Simulation summary

Crystal, Symmetry, System, Functional, Remark, Result, expt.
Ga₆O₁₄Sr₅, "P2₁/c, #14", -, DFT (r2SCAN), -, density 4.93 g/cm³; energy above competing phases 4 meV/atom; cohesive energy 5.19 eV/atom, -
Cu₂S₄SnZn, "I-4, #82", -, "r²SCAN, from the elastic constants", -, longitudinal sound speed of a polycrystal 5.10 km/s; shear sound speed of a polycrystal 2.64 km/s; Debye temperature from the elastic constants 321 K, "Debye temperature 294 K (polycrystal, calorimetric, relaxation calorimetry)"
WC-type NW, -, -, DFT (r2SCAN), -, width of the hyperbolic range of photon energy 0.00 eV; chroma C* 26; lightness L* 83; redness a* 7; yellowness b* 25; least plasma energy over polarisations 8.37 eV, -
(112) SbTaZr surface, "Pnma, #62", -, DFT (r2SCAN), -, surface energy 1.61 J/m², -
BeHg₂Te₃, "Cc, #9", -, hybrid DFT (HSE06), -, calculated band gap 1.10 eV, -
InMg₂N₄Sb, "Pmn2₁, #31", -, hybrid DFT (HSE06), -, calculated least direct gap 2.29 eV; density 5.12 g/cm³; energy above competing phases 84 meV/atom, -
Y2Co15Al2, R-3m, -, DFT (r2SCAN), -, density 7.58 g/cm³; energy above competing phases 44 meV/atom; cohesive energy 4.68 eV/atom; states at Fermi level 0.67 per eV per atom, -
(100) Cu₂RhZr surface, "Pmmn, #59", -, r²SCAN+rVV10, -, work function 4.48 eV, -
CoNiSi₄, "P4/mmm, #123", -, isotropic Eliashberg theory in r²SCAN, -, "superconducting temperature by isotropic Eliashberg theory in r2SCAN, with any correction for spin-orbit coupling 0.0 K", -
K2ZnO2, Ibam, -, "HSE06, on the structure from r²SCAN", -, electronic permittivity in HSE06 2.91, -
beta-Ge₃N₄, -, "temperature: 300, mass of: Ge, mass: 28.1", "Boltzmann equation in r²SCAN, with Ge's mass set to 28.1", -, "mean lattice thermal conductivity at 300 K by the Boltzmann equation in r2SCAN, with one element's mass changed 79.10 W/(m K); lattice thermal conductivity in its best direction at 300 K by the Boltzmann equation in r2SCAN, with one element's mass changed 135.78 W/(m K); lattice thermal conductivity in its worst direction at 300 K by the Boltzmann equation in r2SCAN, with one element's mass changed 50.76 W/(m K); ratio of the best direction's lattice thermal conductivity to the worst's at 300 K by the Boltzmann equation in r2SCAN, with one element's mass changed 2.68; mean lattice thermal conductivity with one isotope of each element at 300 K by the Boltzmann equation in r2SCAN, with one element's mass changed 84.19 W/(m K); mean width of the phonons, as a share of their frequency, at 300 K by the Boltzmann equation in r2SCAN, with one element's mass changed 0.37 %", -
SSc₂Se₂, "C2/m, #12", -, Boltzmann equation in r²SCAN, -, "share of the lattice thermal conductivity that is tunnelling between modes at 300 K by the Boltzmann equation in r2SCAN 4.98 %; ratio of the best direction's lattice thermal conductivity to the worst's at 300 K by the Boltzmann equation in r2SCAN 1.16; lattice thermal conductivity in its worst direction at 300 K by the Boltzmann equation in r2SCAN 3.91 W/(m K); mean width of the phonons, as a share of their frequency, at 300 K by the Boltzmann equation in r2SCAN 1.54 %; mean lattice thermal conductivity at 300 K by the Boltzmann equation in r2SCAN 4.27 W/(m K); mean lattice thermal conductivity in r2SCAN at 300 K in grains of 50 nm 2.5 W/(m K)", -
CdClO₃V, "Pnma, #62", -, r²SCAN+rVV10, -, volume 16.1 Å³ per atom, -
Na4CdO3, Cc, -, "a photodiode's simulation (drift-diffusion, with HSE06's gap and AMSET on r²SCAN's bands)", -, photodiode bandwidth 2.31 GHz; bandwidth-efficiency product 2.31 GHz; saturation current density 83.7 A/cm²; quantum efficiency at 248 nm 100 %, -
AsGe₂Hg₂P₃, "C2, #5", -, hybrid DFT (HSE06), -, magnetic moment 0.00 μB per atom, -
GaGe₂Mg₆, "Immm, #71", -, r²SCAN+rVV10, -, bulk modulus 53 GPa, -
HMnNiO₃, "Cmc2₁, #36", -, "r²SCAN, with HSE06's ε∞", -, "largest coupling of a longitudinal thickness vibration 0.9 %; largest longitudinal piezoelectric voltage coefficient 36.0 mV m/N; largest harvesting figure e31,f²/ε 2.0 GPa; largest coupling of a shear thickness vibration 1.2 %", -
HfNb₂O₇, "Pa-3, #205", -, DFT (r2SCAN), -, bulk modulus 53 GPa, -
Bi₂O₉Se₃, "P2₁/c, #14", -, DFT (r2SCAN), -, bulk modulus 29 GPa, -
Nd₂O₇Zr₂, "Fd-3m, #227", -, DFT (r2SCAN), -, formation energy -3.75 eV per atom, formation enthalpy -4122 kJ/mol (298 K)
Sr3Zr2O7, Cmc21, -, a fit to the RPA's screening (on r²SCAN's bands), -, inverse range of the screening 1.39 Å⁻¹, -
Cl₂HLa, "P6₃/mmc, #194", -, rev-vdW-DF2, -, magnetic moment 0.00 μB per atom, -
NiCr2S4, C2/m, -, hybrid DFT (HSE06), -, calculated band gap 1.59 eV, -
SrMg2Ga2N4, Cm, -, r²SCAN+rVV10, -, shear modulus 76 GPa; Young's modulus 191 GPa, -
(221) AgLi₃Mg₈ surface, "C2/m, #12", -, DFT (r2SCAN), -, surface energy 0.76 J/m², -
HfMoAl6, P4/mmm, -, G₀W₀@HSE06 with spin-orbit coupling, -, inversion energy by G0W0 (negative if inverted) -2.44 eV; margin of the class by G0W0 0.10 eV, -
langasite-type Ba₃Ga₃NbO₁₄Si₂, -, -, DFT (r2SCAN), -, formation energy -2.88 eV per atom, -
AsCrSe₃, "C2/m, #12", -, r²SCAN+rVV10, without scattering by spins, lattice thermal conductivity along a at 300 K by the Boltzmann equation in r2SCAN 1.65 W/(m K); lattice thermal conductivity along b at 300 K by the Boltzmann equation in r2SCAN 5.61 W/(m K); lattice thermal conductivity along c at 300 K by the Boltzmann equation in r2SCAN 5.44 W/(m K); mean lattice thermal conductivity with one isotope of each element at 300 K by the Boltzmann equation in r2SCAN 4.02 W/(m K); lattice thermal conductivity in its best direction at 300 K by the Boltzmann equation in r2SCAN 5.61 W/(m K), -
Ni₄P₃Sc, "P4/mmm, #123", -, "r²SCAN, for the best-conducting or the mean polarisation", above a zero of ε1 at 1.55 eV that is too damped to count, energy of the lowest plasmon for the best-conducting or the mean polarisation 20.55 eV, -
Ta2Fe3Be, R-3m, -, DFT (r2SCAN), -, largest atomic moment 2.09 μB; magnetisation 0.00 T; size of the spin polarisation at Fermi level 0.00 %; lead of parallel spins over the best other order -27 meV per magnetic atom, -
(123) BrKO₄ surface, "I4₁/a, #88", -, DFT (r2SCAN), may be polar, surface energy 0.24 J/m², -
ZrMn2, P63/mmc, -, DFT (r2SCAN), -, magnetic moment 0.00 μB per atom, -